alpha-LiAlO2 (R-3m), +1% uniaxial strain along [0001] | rigid-ion Morse (force field) (remark: without LO-TO splitting) | highest-frequency Γ mode without LO–TO splitting: 842 1/cm
NiPd$_{2}$IrSi$_{4}$ (Pm, monoclinic) | PET-OMat-S (machine-learned potential) (remark: without LO-TO splitting) | highest-frequency Γ mode without LO–TO splitting: 421 1/cm
InAgAu$_{4}$La$_{2}$ (R$\bar{3}$m, rhombohedral) | MACE-MPA-0 (machine-learned potential) (remark: doubtful: it relaxed to a cell whose proportions differ from the given one's by over 8%; without LO-TO splitting) | highest-frequency Γ mode without LO–TO splitting: 102 1/cm
Tl2O3 (R-3c) | PBE (remark: without LO-TO splitting) | highest-frequency Γ mode without LO–TO splitting: 481 1/cm
Pb2TiNbO6 (P4/mmm) | MACE-MPA-0 (machine-learned potential) (remark: without LO-TO splitting) | highest-frequency Γ mode without LO–TO splitting: 455 1/cm
RbCaInP2 (P-4m2), +2.4% biaxial strain in the (001) plane | MACE-MPA-0 (machine-learned potential) (remark: without LO-TO splitting) | highest-frequency Γ mode without LO–TO splitting: 263 1/cm
FePt$_{2}$Co (R$\bar{3}$m, rhombohedral) | EAM (force field) (remark: without LO-TO splitting) | highest-frequency Γ mode without LO–TO splitting: 248 1/cm
HgKCl$_{3}$ (Pm$\bar{3}$m, cubic) | optB88-vdW (remark: without LO-TO splitting) | highest-frequency Γ mode without LO–TO splitting: 247 1/cm
zincblende MgTe | CHGNet 0.3.0 (machine-learned potential) (remark: without LO-TO splitting) | highest-frequency Γ mode without LO–TO splitting: 166 1/cm [expt.: MgTe (phase not stated): zone-centre TO phonon 235 cm⁻¹ (300 K, Raman spectroscopy)]
ordered ZnSe$_{0.5}$Te$_{0.5}$ (R3m, rhombohedral), +2% uniaxial deformation along [0001] | RPBE (remark: without LO-TO splitting) | highest-frequency Γ mode without LO–TO splitting: 188 1/cm
WSSe, sheet, -2% biaxial strain in its plane | SevenNet-0 (machine-learned potential) (remark: without LO-TO splitting) | highest-frequency Γ mode without LO–TO splitting: 394 1/cm
AlBNAs (R3m, rhombohedral) | CHGNet 0.3.0 (machine-learned potential) (remark: without LO-TO splitting) | highest-frequency Γ mode without LO–TO splitting: 649 1/cm
Ni$_{3}$Co$_{5}$Si$_{2}$Ge$_{2}$ (Pmm2, orthorhombic) | PET-OMat-S (machine-learned potential) (remark: without LO-TO splitting) | highest-frequency Γ mode without LO–TO splitting: 413 1/cm
AlSc$_{5}$N$_{6}$ (P31m, trigonal) | SevenNet-l3i5 (machine-learned potential) (remark: without LO-TO splitting) | highest-frequency Γ mode without LO–TO splitting: 629 1/cm
B$_{3}$InP$_{4}$ (P$\bar{4}$m2, tetragonal) | MACE-MPA-0 (machine-learned potential) (remark: without LO-TO splitting) | highest-frequency Γ mode without LO–TO splitting: 525 1/cm
Na4Cd2CS2 (P4/mmm) | r²SCAN (remark: without LO-TO splitting) | highest-frequency Γ mode without LO–TO splitting: 331 1/cm
ordered HgSe$_{0.5}$Te$_{0.5}$ (P$\bar{4}$m2, tetragonal), uniaxial ε_[001] = -4.5%, ε$_{⊥}$ = 0 | PBE (remark: without LO-TO splitting) | highest-frequency Γ mode without LO–TO splitting: 152 1/cm
Cd$_{5}$SSe$_{2}$Te$_{2}$ (R3m, rhombohedral) | PET-OMAD-S (machine-learned potential) (remark: without LO-TO splitting) | highest-frequency Γ mode without LO–TO splitting: 270 1/cm
PtSnSe$_{4}$, two-dimensional structure, in-plane ε$_{xx}$ = ε$_{yy}$ = -1% | PBEsol (remark: without LO-TO splitting) | highest-frequency Γ mode without LO–TO splitting: 240 1/cm
Ga2AlN3 (P63mc) | PBE (remark: without LO-TO splitting) | highest-frequency Γ mode without LO–TO splitting: 785 1/cm
hexagonal InN | r²SCAN (remark: without LO-TO splitting) | highest-frequency Γ mode without LO–TO splitting: 571 1/cm [expt.: InN (F-43m): highest zone-centre phonon 457 cm⁻¹ (film, Raman scattering)]
CoMoSi (F$\bar{4}$3m, cubic) | PET-OMat-S (machine-learned potential) (remark: without LO-TO splitting) | highest-frequency Γ mode without LO–TO splitting: 317 1/cm
Al$_{3}$As$_{2}$P (P3m1, trigonal) | PBE+D3 (remark: without LO-TO splitting) | highest-frequency Γ mode without LO–TO splitting: 428 1/cm
ZnSiN$_{2}$ (P3m1, trigonal), P = 4.5 GPa | PBE (remark: without LO-TO splitting) | highest-frequency Γ mode without LO–TO splitting: 1008 1/cm